We ran PBEsol on RbLa2TlSe4 (space group P-6m2) and found that its mean atomic volume is 32 Å³/atom.

We ran PBEsol on Pt8AgAu (space group P2/m) and found that its mean atomic volume is 15 Å³/atom.

We ran PBEsol on LaPdAsF (space group #129) and found that its mean atomic volume is 18 Å³/atom.

We ran PET-OMAD-S (machine-learned potential) on CsLi2Br3 (space group P-4m2) and found that its mean atomic volume is 29 Å³/atom.

When AlMo5 (space group Cmmm) is calculated with r2SCAN, the mean atomic volume is 15 Å³/atom.

We ran rVV10 on BiPS2I2 (space group #6) and found that its mean atomic volume is 32 Å³/atom.

When Ti2WMoS2Se6 (space group #25) (+2% (010) biaxial strain) is calculated with r²SCAN+D3(BJ), the mean atomic volume is 21 Å³/atom.

When Ba6Se3Te2S (space group #12) is calculated with PBEsol, the mean atomic volume is 37 Å³/atom.

When CaYAu2Ge2 (space group P-3m1) is calculated with r2SCAN, the mean atomic volume is 22 Å³/atom.

Experiment gives WO3 (P4/ncc) a volume of 13.74 Å³/atom (diffraction). We ran rev-vdW-DF2 on tetragonal WO3 (space group #130) and found that its mean atomic volume is 14 Å³/atom.

When BaPd2Cu3 (space group P6/mmm) is calculated with LDA, the mean atomic volume is 17 Å³/atom.

We ran PET-OMat-S (machine-learned potential) on PbGe4SSe4 (space group R3m) and found that its mean atomic volume is 25 Å³/atom.

We ran r2SCAN on AlBN2 (space group R3m) (+0.8% uniaxial strain along [0001]) and found that its mean atomic volume is 8 Å³/atom.

When Na4Ag2Br3Cl3 (space group #38) is calculated with r2SCAN, the mean atomic volume is 24 Å³/atom.

When Mg3NSb (space group #221) is calculated with vdW-DF-cx, the mean atomic volume is 17 Å³/atom.

We ran PBEsol on MgAg2PbS4 (space group P-42m) and found that its mean atomic volume is 24 Å³/atom.